Simulation summary

* cubic Ni2Sn in Fd-3m, #227: DFT-PBEsol (remark: without LO-TO splitting) highest Γ-point phonon frequency 339 1/cm
* tetragonal Al7P2As2Sb3 in I-4m2, #119: PET-MAD-S 1.6 (machine-learned potential) volume per atom 24.9 Å³ per atom
* rhombohedral Ti3Te2Se in R32, #155, at the lattice parameters of Zr3Te2Se: PBEsol+DMFT calculated band gap 0.00 eV
* L12 MnNi3, under uniaxial strain of -1% in the [001] direction: DFT-PBEsol volume per atom 10.7 Å³ per atom; vs experimental value: unstrained MnNi3 (Pm-3m): volume = 11.60 Å³/atom (diffraction)